Formula, Symmetry, Case, Functional, Result, experiment
ZrTa₂N, No. 129, -, DFT-PBEsol, G 86 GPa; elastic modulus 227 GPa, -
(101̄0) LaMg₃Ag₂ surface, No. 191, -, DFT (r2SCAN), adsorption energy of the undissociated H₂ molecule with the r²SCAN meta-GGA -0.13 eV, -
Fe6RhAl, P4/mmm, -, DFT (r2SCAN), V/N 12.4 A^3/atom, -
Mg₂Ni₃O₈, No. 12, W_Ni center, "r2SCAN, against HSE06's band edges", defect-related photoluminescence (PL) peak energy 1.13 eV; classical capture barrier 0.61 eV, -
Ca₄Bi₂O, No. 139, "v_Ca⁰ center, Ca-rich", DFT (r2SCAN), E_form 3.10 eV, -
Zn2NCl, Pna21, (100) surface, DFT (r2SCAN), adsorption energy of the undissociated H₂ molecule with the r²SCAN meta-GGA -0.09 eV, -
Cu₂MgGeSe₄, No. 121, -, HSE06+D3, heat of formation -0.58 eV per atom, -
Nb5S4, I4/m, -, r2SCAN+rVV10, calculated density 6.39 g cm⁻³; energy relative to competing phases 6 meV atom⁻¹; cohesion energy 6.17 eV per atom; D(EF) 0.51 per eV per atom, -
C₅H₈O₅N₂, No. 2, -, r2SCAN+rVV10, B0 23 GPa, -
Sc₄Sn₃, No. 220, -, r2SCAN+rVV10, net spin moment 0.00 μB per atom, -
(100) SrRh₃Sb₂ surface, No. 12, -, DFT-PBEsol, surface energy per unit area 1.14 J/m^2, -
tetragonal BTO, No. 99, -, hybrid DFT (HSE06), V/N 12.9 A^3/atom, "volume = 12.81 Å³/atom (298 K, diffraction)"
HfNiBi, Pmma, -, r2SCAN+rVV10, energy cost of exfoliation per unit area (ΔE_exf) 29.5 meV/Å^2; E_exf (no vdW term) 9.16 meV/Å^2, -
Hg₃Cd₈ZnS₁₂, No. 1, -, HSEsol, V/N 24.2 A^3/atom, -
NaCaAlF6, P-31c, -, hybrid DFT (HSE06), calculated minimum direct band gap 9.61 eV, -
BiInS₃, No. 11, -, hybrid DFT (HSE06), calculated minimum direct band gap 2.17 eV; calculated band gap with SOC 1.40 eV, "BiInS3 (Pnma): band gap = 1.3 eV (film, 500 nm, optical absorption)"